First-principles data

crystal, space group, case, theory, remark, result, experiment
zinc-blende Si0.5Ge0.5, -, -, rSCAN, -, cell volume per atom 21.4 Å^3/atom, -
eta-AuSn4, Ccce, "(001) surface, 13.0 Å film", r2SCAN meta-GGA, -, average nearest-neighbour interatomic distance 2.785 Å; film thickness measured between the outermost atomic centers 11.64 Å; shortest nearest-neighbor distance 2.715 Å, -
ordered In0.5Ga0.5Se, "P3m1, No. 156", "Fe_Ga center (site 1 of 2), substitution level 1/8", optB88-vdW, "doubtful: the moment doesn't fit the electron count, so bands are partly filled on this k-mesh", total magnetization of the cell 3.443 μ_B; largest local spin magnetic moment μ_spin 3.167 μ_B, -
CdPb2Br6, -, freestanding sheet, HSE06@PBE, -, EA 3.63 eV, -
ordered Hf0.75Ti0.25N, "Pm-3m, No. 221", -, DFT-LDA, -, density of states within about 0.4 eV of the Fermi energy 0.349 states/eV per atom, -
ordered Na0.5Li0.5GaTe2, "I-4, No. 82", -, PET-MAD-S 1.6 (machine-learned potential), -, Debye temperature derived from elastic moduli 160.9 K, -
TaHfSe4, "P2/m, No. 10", "freestanding sheet, N = 2 layers", DFT-LDA, -, workfunction 5.14 eV, -
KCdSb, "P4/nmm, No. 129", "(100) facet, 19.2 Å thick layer", DFT (PBE), doubtful: it includes the strain energy of another functional's geometry, E_surf 0.29 J/m2, -
Ni3C, "R-3c, No. 167", "(10-10) facet, 6.5 Å thick layer", DFT (PBEsol), -, workfunction 4.91 eV, -
TaTi3Si4, "Pmmm, No. 47", -, DFT (PBE), -, unit cell dimension a 3.602 Å; cell length b 4.400 Å; unit cell dimension c 7.563 Å, -
Sb2SSeTe, "R3m, No. 160", -, MACE-MPA-0+D3(BJ) (machine-learned potential), -, incompressibility 41 GPa, -
Ru3Ga, "P6_3/mmc, No. 194", "(0001) facet, 8.7 Å thick layer", DFT (PBE), -, workfunction 4.68 eV, -
BN, Fmm2, "sheet, 1 layer", DFT-LDA, -, valence band maximum below the vacuum level 6.08 eV, -
ordered Mg0.25Zn0.75O, "Amm2, No. 38", "(010) facet, 11.7 Å thick layer", HSE06@PBE, "doubtful: the k-points may have missed a band edge, or a crossing of bands", calculated min. direct gap 0.243 eV, "Mg0.25Zn0.75O (alloy, P63mc): band gap 3.83 eV (film, optical absorption)"
Mn6SnBi, "P-6m2, No. 187", "V_Mn⁰ center (12-fold site), 24-atom host supercell, chemical potentials taken from the elemental phases", r2SCAN meta-GGA, doubtful: it includes the strain energy of another functional's geometry, E_form -0.34 eV, -
Li2Ga2SO3, "Pc, No. 7", -, WC, doubtful: it includes the strain energy of another functional's geometry, mixing enthalpy with respect to Pna21 LiGaO2 and Pna21 LiGaS2 50.82 meV atom⁻¹, -
B3P2N, "Cmc2_1, No. 36", -, r2SCAN+D4, -, harmonic average of the effective mass of holes over crystal directions 0.517 m_e; highest Γ-point phonon frequency of the simulation cell 947.0 1/cm; mixing enthalpy with respect to P63mc BN and P63mc BP 302.5 meV atom⁻¹, -
ordered GeS0.5Se0.5, "Pmc2_1, No. 26", "freestanding sheet, N = 2 layers", rev-vdW-DF2, -, harmonic average of the effective mass of holes over crystal directions 0.436 m_e, -
ZrS2, -, "neutral S-on-Zr antisite in a sheet, 36-atom cell", HSE06 hybrid DFT, doubtful, EA 4.82 eV, -
LiHS, Pmc21, -, MS2, -, calculated maximum bandgap in the neighbourhood of the Fermi energy 4.116 eV; calculated electronic gap between occupied and empty levels 4.116 eV, -
cubic AlN, "F-43m, No. 216", "(110) facet, 6.2 Å thick layer", HSE06@PBE, -, valence band maximum below the vacuum level 6.64 eV, "AlN (P63mc): ionisation energy 9.5 eV (air-exposed epitaxial film, unchanged after sputter and anneal, synchrotron ARUPS)"
ordered RuGe0.5Si0.5, "P2_1, No. 4", "(001) facet, 14.5 Å thick layer", PET-MAD-S 1.6 (machine-learned potential), -, E_surf 2.35 J/m2, -
ordered Zr0.5Ti0.5SSe, "P3m1, No. 156", with -3% equibiaxial strain applied parallel to (0001), PBE+D3(BJ), -, unit cell dimension a 3.456 Å; unit cell dimension c 11.74 Å, -
InAlO3, "R3c, No. 161", "(11-20) facet, 7.8 Å thick layer", DFT (PBE), -, average nearest-neighbour interatomic distance 1.912 Å; film thickness measured between the outermost atomic centers 7.097 Å; shortest nearest-neighbor distance 1.811 Å, -